InSn (010) in No. 12, 9.9 Å slab by optB88-vdW => calculated bandgap energy 0.00 eV [expt.: bulk InSn (phase not stated): band gap 0 eV (a metal, no gap)]
Sn2SiGe3 (010) in No. 8, H-capped slab of thickness 8.5 Å by PBE => EA 3.67 eV
Lu2Pt2BiSb in No. 160 by PET-OMAD-S (machine-learned potential) (remark: without LO-TO splitting) => highest phonon wavenumber at q = 0 (without LO–TO splitting) 149 cm⁻¹
B1 PbSe by PBEsol => atomic volume 28.4 Å^3/atom [expt.: volume 28.67 Å³/atom (298 K, diffraction)]